Calculated properties

Calculations on Al3NAs2 [I-4m2] with PBEsol (remark: doubtful: the gap is so narrow that the bands may be crossed or inverted) yield a theoretical minimum vertical band gap of 0.136 eV.
With PBE0, we obtain for Pb2TiSnO6 [P4/mmm] a theoretical minimum vertical band gap of 3.769 eV.
With PBE, we obtain for GeSi6C7 [R3m] (same cell size and shape as SnSi6C7) a theoretical minimum vertical band gap of 3.095 eV.
With HSE06@PBE, we obtain for antifluorite Li2Se [Fm-3m] a theoretical minimum vertical band gap of 4.278 eV.
Calculations on Sn2Ge2STe3 [Cm] (-2% biaxial strain in the (010) plane) with LDA yield a theoretical minimum vertical band gap of 0.386 eV.
Calculations on AlBN2 [P-6m2] with LDA yield a theoretical minimum vertical band gap of 3.022 eV.
With AM05, we obtain for naquite (FeSi) (P = 4 GPa) (remark: doubtful: the gap is so narrow that the bands may be crossed or inverted) a theoretical minimum vertical band gap of 0.146 eV. Experiment gives FeSi (P213) at ambient pressure a smallest direct gap of 0.08 eV (single crystal, 4.2 K, infrared reflectivity and THz spectroscopy).
With GW (G0W0 from PBE), we obtain for cubic PbTiO3 [Pm-3m] a theoretical minimum vertical band gap of 3.077 eV.
Calculations on ordered InP0.5As0.5 [F-43m] with HSE06@PBE yield a theoretical minimum vertical band gap of 0.803 eV.
Calculations on rutile HfO2 (+1.6% isotropic strain within the (001) plane) with rSCAN yield a theoretical minimum vertical band gap of 4.410 eV. In the lab, unstrained HfO2 (monoclinic, P21/c) shows a smallest direct gap of 5.61 eV (powder, 300 K, diffuse reflectance).
With HSE06@PBE, we obtain for ordered Ge1.5Si1.5N4 [Pm] (-2.4% isotropic strain within the (100) plane) a theoretical minimum vertical band gap of 4.648 eV.
With GW (G0W0 from LDA), we obtain for cubic perovskite BaZrO3 (same cell size and shape as SrZrO3) a theoretical minimum vertical band gap of 5.139 eV. When unstrained BaZrO3 (cubic perovskite, Pm-3m) is measured, the smallest direct gap is 4.86 eV (UV-visible transmittance).
Calculations on In2AlPAs2 [Cm] (uniaxially strained by -0.8% along [010]) with TPSS yield a theoretical minimum vertical band gap of 1.015 eV.
With HSE06@PBE, we obtain for wurtzite-derived ZnSiN2 (uniaxially strained by -3% along [010]) a theoretical minimum vertical band gap of 5.246 eV.
With PBE, we obtain for zircon LuVO4 (uniaxially strained by +4.5% along [001]) a theoretical minimum vertical band gap of 2.790 eV. As measured, LuVO4 (I41/amd) has an optical gap of 3.76 eV (at an unstated temperature, by optical absorption, on a single crystal).
With HSE06@PBE, we obtain for KYHf2O6 [Amm2] a theoretical minimum vertical band gap of 6.250 eV.
With HSE06, we obtain for ordered MoSe1.5Te0.5 [Pmn21] a theoretical minimum vertical band gap of 1.268 eV. As measured, MoSe1.5Te0.5 (alloy, P63/mmc) has an optical gap of 1.42 eV (1 layer, photoluminescence peak).
With GLLB-SC, we obtain for Ga4Al4P7As [P3m1] (+0.5% uniaxial strain along [0001]) a theoretical minimum vertical band gap of 2.144 eV.
With GW (G0W0 from PBEsol), we obtain for ordered Cd0.5Zn0.5S0.5Se0.5 [Pmm2] a theoretical minimum vertical band gap of 1.555 eV. When Cd0.5Zn0.5S0.5Se0.5 (wurtzite, P63mc) is measured, the band gap is 2.43 eV (film, 300 K, optical transmission).
Calculations on ordered Hf0.25Zr0.75O2 [P1] with HSE06@PBE yield a theoretical minimum vertical band gap of 5.656 eV.
Calculations on WMoO6 [P4mm] (at 6 GPa) with PBE0@PBE yield a theoretical minimum vertical band gap of 2.443 eV.
Calculations on Ruddlesden-Popper Sr2SnO4 [I4/mmm] (+0.75% isotropic strain within the (001) plane) with HSE06@PBE yield a theoretical minimum vertical band gap of 4.455 eV. In experiments on unstrained Sr2SnO4 (Cmce), the optical gap is 4.6 eV (roughly, at an unstated temperature, by optical absorption).
Calculations on ordered Si0.375Ge0.625 [Pmm2] (-1.5% isotropic strain within the (100) plane) with LAK yield a theoretical minimum vertical band gap of 0.965 eV.
With PBEsol, we obtain for InAlO3 [R-3c] a theoretical minimum vertical band gap of 2.101 eV.